{"formula": "MnPdO4", "sg": "P-1", "xc": "rVV10", "net spin moment [Bohr magnetons per atom]": 0.00}
{"formula": "Sc2V2O7", "sg": "C2/m", "xc": "HSE06", "net spin moment [Bohr magnetons per atom]": 0.18}
{"formula": "CrAu4", "sg": "C2/m", "case": "+4.5% biaxial strain in the (001) plane, other dimensions held", "xc": "HISS", "net spin moment [Bohr magnetons per atom]": 0.00}
{"formula": "CoPt7Ge2", "sg": "Cm", "xc": "PBEsol", "net spin moment [Bohr magnetons per atom]": 0.20}
{"formula": "Na2FeBr4", "sg": "Cmmm", "xc": "optB88-vdW", "net spin moment [Bohr magnetons per atom]": 0.57}
{"formula": "FePtF6", "sg": "R-3", "xc": "vdW-DF-cx", "net spin moment [Bohr magnetons per atom]": 0.50}
{"formula": "Mn2CoAl", "sg": "F-43m", "case": "+3% equibiaxial strain in (110)", "xc": "rev-vdW-DF2", "net spin moment [Bohr magnetons per atom]": 1.82, "lab value": "unstrained Mn2CoAl (F-43m): saturation moment per atom 0.4825 μB (polycrystal, spontaneous magnetisation from isotherms at 2 K up to 10 T)"}
{"formula": "MoTlOCl4", "sg": "C2", "xc": "rVV10", "net spin moment [Bohr magnetons per atom]": 0.14}
{"formula": "Fr2Mn2BrCl5", "sg": "Amm2", "xc": "r²SCAN", "remark": "not the ground state", "net spin moment [Bohr magnetons per atom]": 1.00}
{"formula": "NbCr3C4", "sg": "Pm-3m", "xc": "HISS", "net spin moment [Bohr magnetons per atom]": 0.86}
{"formula": "MnCuZn6", "sg": "P4/mmm", "case": "+2% biaxial strain in (001), no Poisson relaxation", "xc": "r²SCAN", "net spin moment [Bohr magnetons per atom]": 0.44}
{"formula": "Fe3CoNi2Zn2N2", "sg": "Fmmm", "xc": "HSE06", "net spin moment [Bohr magnetons per atom]": 0.96}
{"formula": "Rh2Co4AlGa5", "sg": "I4/mmm", "xc": "HSE06", "net spin moment [Bohr magnetons per atom]": 0.35}
{"formula": "TiCoGe", "sg": "P-62m", "case": "-1.2% uniaxial strain along [11-20]", "xc": "r²SCAN", "net spin moment [Bohr magnetons per atom]": 0.17}
{"formula": "Mn2AlSi", "sg": "P4/mmm", "xc": "PBEsol", "net spin moment [Bohr magnetons per atom]": 0.63}
{"formula": "ZrWCoSi2", "sg": "I-4m2", "case": "+1.5% biaxial strain in the (110) plane", "xc": "HSE06", "net spin moment [Bohr magnetons per atom]": 0.57}
{"formula": "HfMnAu4", "sg": "C2/m", "xc": "LDA", "net spin moment [Bohr magnetons per atom]": 0.70}
{"formula": "PrPt5", "sg": "P6/mmm", "xc": "WC", "net spin moment [Bohr magnetons per atom]": 0.30}
{"formula": "VAu3", "sg": "Pm-3m", "xc": "MS1", "net spin moment [Bohr magnetons per atom]": 0.75}
{"formula": "BaCrF6", "sg": "R-3m", "case": "-1% equibiaxial strain in (0001)", "xc": "r²SCAN", "net spin moment [Bohr magnetons per atom]": 0.25}
{"formula": "Cu2CoBr4", "sg": "I-42m", "xc": "PBEsol+U+SOC", "net spin moment [Bohr magnetons per atom]": 0.43}
{"formula": "Ba2V3O9", "sg": "P2_1", "xc": "HSE12", "net spin moment [Bohr magnetons per atom]": 0.07}
{"formula": "MnRuNiAl", "sg": "F-43m", "case": "+1.5% [001] uniaxial strain", "xc": "PBEsol", "net spin moment [Bohr magnetons per atom]": 0.99}
{"formula": "NiO2F2", "sg": "P-1", "case": "fixed PdO2F2 cell", "xc": "r2SCAN+rVV10", "net spin moment [Bohr magnetons per atom]": 0.00}
{"formula": "MnV3P2", "sg": "I4mm", "xc": "HSE06", "net spin moment [Bohr magnetons per atom]": 0.85}
{"formula": "MgYNiCu", "sg": "F-43m", "case": "on the lattice of MgScNiCu", "xc": "LDA", "net spin moment [Bohr magnetons per atom]": 0.00}
{"formula": "TiCu", "sg": "P2_1/m", "case": "fixed TiPt cell", "xc": "v2-sregTM", "net spin moment [Bohr magnetons per atom]": 0.41}
{"formula": "TaTiNi2Ge4", "sg": "P4mm", "case": "at 10 GPa", "xc": "SCAN", "net spin moment [Bohr magnetons per atom]": 0.17}
{"formula": "Cu2Br3Cl", "sg": "Pm", "case": "on the lattice of Ag2Br3Cl", "xc": "PBEsol+D3(BJ)", "net spin moment [Bohr magnetons per atom]": 0.15}
{"formula": "Mn2GeSe4", "sg": "Cmmm", "case": "fixed Mn2SnSe4 cell", "xc": "r²SCAN", "net spin moment [Bohr magnetons per atom]": 0.00}
{"formula": "BaEu4Ca", "sg": "P4/mmm", "xc": "r²SCAN", "net spin moment [Bohr magnetons per atom]": 5.35}
{"formula": "Fe2AlB2", "sg": "Cmmm", "xc": "HSE06", "net spin moment [Bohr magnetons per atom]": 0.63, "lab value": "saturation moment per atom 0.48 μB (2 K, saturation magnetisation)"}